Calculated properties

| Crystal | Symmetry | Case | Functional | Remark | Result | experiment |
|---|---|---|---|---|---|---|
| MoRh | R-3m | +1% biaxial strain in the (0001) plane | PBE+SOC | - | average DOS within approximately ±0.2 eV of the Fermi level 0.911 states/eV per atom; ⟨v_F⟩ 5.819 10⁵ m/s | - |
| CrWN | P4/nmm | -1% [110] uniaxial strain | DFT (PBEsol) | - | average DOS within approximately ±0.2 eV of the Fermi level 0.515 states/eV per atom; E(ε) − E(0) 2.128 meV per atom; uniaxial stress σ (positive in tension) -6.846 GPa | - |
| CaSi2 | P6/mmm | on the lattice of BaSi2 | PBE+D3(BJ) | - | average DOS within approximately ±0.2 eV of the Fermi level 0.565 states/eV per atom; ⟨v_F⟩ 7.209 10⁵ m/s; elastic tensor component C11 20.09 GPa; elastic tensor component C12 78.36 GPa; elastic tensor component C13 4.89 GPa; elastic tensor component C33 22.78 GPa | - |
| SnGe | C2/m | +4.5% biaxial strain in the (010) plane | rSCAN | - | average DOS within approximately ±0.2 eV of the Fermi level 0.424 states/eV per atom | - |
| NaGdGa6 | P4/mmm | - | DFT (PBE) | - | average DOS within approximately ±0.2 eV of the Fermi level 0.505 states/eV per atom; DOS spin polarization near E_F -5.57 %; maximum local spin moment 6.797 μB | - |
| FeMgGe | P-62m | - | DFT (PBEsol) | - | average DOS within approximately ±0.2 eV of the Fermi level 0.773 states/eV per atom; DOS spin polarization near E_F -48.10 %; maximum local spin moment 1.896 μB | - |
| Sn2CuAu | Pnnm | - | SCAN | - | average DOS within approximately ±0.2 eV of the Fermi level 0.312 states/eV per atom | - |
| InY3O | Pm-3m | - | r²SCAN+rVV10 | - | average DOS within approximately ±0.2 eV of the Fermi level 0.578 states/eV per atom; isotropic shear modulus μ (Hill approximation) 52.81 GPa; aggregate Young's modulus Y (VRH) 132.3 GPa; elastic tensor component C11 157.5 GPa; elastic tensor component C12 55.00 GPa; elastic tensor component C44 53.88 GPa | - |
| CoPdOTe | R3m | - | DFT (PBE) | - | average DOS within approximately ±0.2 eV of the Fermi level 0.617 states/eV per atom; ⟨v_F⟩ 3.376 10⁵ m/s; DOS spin polarization near E_F -29.56 %; maximum local spin moment 1.924 μB | - |
| Al2PtMn6 | P-62m | - | PW91 | doubtful | average DOS within approximately ±0.2 eV of the Fermi level 1.162 states/eV per atom | - |
| CuCd2O2Cl2 | I4/mmm | - | LDA+U | - | average DOS within approximately ±0.2 eV of the Fermi level 0.150 states/eV per atom | - |
| AlB2-type HfB2 | - | - | DFT (PBEsol) | - | average DOS within approximately ±0.2 eV of the Fermi level 0.099 states/eV per atom; isotropic shear modulus μ (Hill approximation) 257.4 GPa; aggregate Young's modulus Y (VRH) 583.8 GPa; elastic tensor component C11 627.4 GPa; elastic tensor component C12 65.67 GPa; elastic tensor component C13 134.3 GPa | shear modulus 228 GPa, Young's modulus 500 GPa (polycrystal) |
| Cr2P | I41/amd | - | LAK | doubtful: the average over energy may be far from the value at the Fermi level itself, and can even change the other way | average DOS within approximately ±0.2 eV of the Fermi level 1.206 states/eV per atom | - |
| SnTaHfS6 | P3m1 | under 1 GPa | PBE+SOC | - | average DOS within approximately ±0.2 eV of the Fermi level 0.250 states/eV per atom | - |
| Co2Hf | Fd-3m | under 12 GPa | DFT (r2SCAN) | - | average DOS within approximately ±0.2 eV of the Fermi level 1.218 states/eV per atom | - |
| VNbO4 | P-4m2 | on the lattice of ScNbO4 | MS2 | - | average DOS within approximately ±0.2 eV of the Fermi level 0.076 states/eV per atom; DOS spin polarization near E_F 69.84 %; maximum local spin moment 1.759 μB | - |
| FeTiO3 | R3c | - | WC | doubtful | average DOS within approximately ±0.2 eV of the Fermi level 0.408 states/eV per atom; DOS spin polarization near E_F -99.86 % | - |
| HfC | P63/mmc | - | DFT (PBEsol) | - | average DOS within approximately ±0.2 eV of the Fermi level 0.090 states/eV per atom | - |
| ScY | P-6m2 | -0.75% [0001] uniaxial strain | DFT (PBE) | - | average DOS within approximately ±0.2 eV of the Fermi level 1.864 states/eV per atom; ⟨v_F⟩ 2.668 10⁵ m/s | - |
| L21 InCu2Y | - | - | DFT (r2SCAN) | - | average DOS within approximately ±0.2 eV of the Fermi level 0.319 states/eV per atom; ⟨v_F⟩ 7.215 10⁵ m/s; isotropic shear modulus μ (Hill approximation) 41.68 GPa; aggregate Young's modulus Y (VRH) 108.9 GPa; elastic tensor component C11 140.3 GPa; elastic tensor component C12 70.90 GPa | - |
| AlB3N2P2 | P3m1 | - | MS2 | - | average DOS within approximately ±0.2 eV of the Fermi level 0.226 states/eV per atom | - |
| α-Mg | - | - | DFT (PBEsol) | - | average DOS within approximately ±0.2 eV of the Fermi level 0.407 states/eV per atom; ⟨v_F⟩ 9.608 10⁵ m/s; melting point 922.0 K | melting point 650 °C (>99% pure) |
| Mg3Cu3As4 | P-43m | - | AM05 | - | average DOS within approximately ±0.2 eV of the Fermi level 0.479 states/eV per atom | - |
| ordered TiSi0.5Ge0.5 | P-6m2 | - | DFT (PBEsol) | doubtful | average DOS within approximately ±0.2 eV of the Fermi level 0.486 states/eV per atom | - |